{"formula": "Mn4SiO4(TeO3)Cl2", "sg": "P2_1/m, no. 11", "xc": "r2SCAN+U+rVV10", "volume [Å³ per atom]": 14.6, "expt.": "volume = 14.83 Å³/atom (293 K, diffraction)"}
{"formula": "angelellite (Fe4O3(AsO4)2)", "sg": "P-1", "xc": "r2SCAN+U", "net moment per magnetic atom with spins free to turn [μB]": 0.00}
{"formula": "Fe5SiB2", "sg": "I4/mcm", "xc": "DFT (r2SCAN)", "shear modulus [GPa]": 127, "Young's modulus [GPa]": 316}
{"formula": "ScPdGa", "sg": "Pnma, no. 62", "case": "(101) face", "xc": "DFT (r2SCAN)", "surface energy [J/m²]": 1.31}
{"formula": "Cu2InGaS4", "sg": "I-4, no. 82", "xc": "a learned potential, harmonic, on a structure that the potential relaxed and DFT didn't", "lowest optical phonon at Γ (negative if imaginary) by a learned potential [cm⁻¹]": 69, "highest phonon at Γ without the LO shift by a learned potential [cm⁻¹]": 356, "lowest phonon among the waves that double the cell (negative if imaginary) by a learned potential [cm⁻¹]": 57, "most imaginary phonon (negative, or 0 if there is none) by a learned potential [cm⁻¹]": 0, "top of the phonon spectrum by a learned potential [cm⁻¹]": 387, "mean phonon frequency by a learned potential [cm⁻¹]": 209}
{"formula": "BaW2O6", "sg": "C2/m, no. 12", "xc": "hybrid DFT (HSE06)", "calculated least direct gap [eV]": 2.60, "density [g/cm³]": 7.35, "energy above competing phases [meV/atom]": 56}
{"formula": "InSiAs", "sg": "Imm2, no. 44", "xc": "hybrid DFT (HSE06)", "calculated least direct gap [eV]": 1.24}
{"formula": "ErZnAsO", "sg": "P4/nmm, no. 129", "xc": "DFT (r2SCAN)", "remark": "4f moments left out", "magnetic moment [μB per atom]": 0.00}
{"formula": "LiAlTe2", "sg": "I-42d", "case": "(102) surface", "xc": "r2SCAN+rVV10", "surface energy [J/m²]": 0.51}
{"formula": "gamma-LiFeO2", "xc": "DFT (r2SCAN)", "volume [Å³ per atom]": 8.9}
{"formula": "Sr2CoO4", "sg": "I4/mmm", "xc": "the RPA on formation and cohesion (on r2SCAN's orbitals)", "remark": "from ferromagnetic hcp Co", "formation energy by the RPA [eV per atom]": -2.239}
{"formula": "Ta4AlC3", "sg": "P6_3/mmc, no. 194", "case": "(10-12) face", "xc": "DFT (r2SCAN)", "surface energy [J/m²]": 2.44}
{"formula": "Ca2RhCu3", "sg": "Cm, no. 8", "xc": "DFT (r2SCAN)", "density [g/cm³]": 5.69, "energy above competing phases [meV/atom]": 106, "cohesive energy [eV/atom]": 3.70, "states at Fermi level [per eV per atom]": 0.45}
{"formula": "Nd3Ni2Al5", "sg": "P4/mbm", "case": "(100) surface, no spin", "xc": "r2SCAN+rVV10", "surface energy [J/m²]": 1.53}
{"formula": "Zr5Ir3", "sg": "P6_3/mcm, no. 193", "case": "(11-22) face", "xc": "DFT (r2SCAN)", "remark": "perhaps lowered by a distortion", "surface energy [J/m²]": 1.76}
{"formula": "Mg2BiN", "sg": "Imma", "xc": "r2SCAN+rVV10", "density [g/cm³]": 6.21, "energy above competing phases [meV/atom]": 185, "cohesive energy [eV/atom]": 3.24, "states at Fermi level [per eV per atom]": 0.03}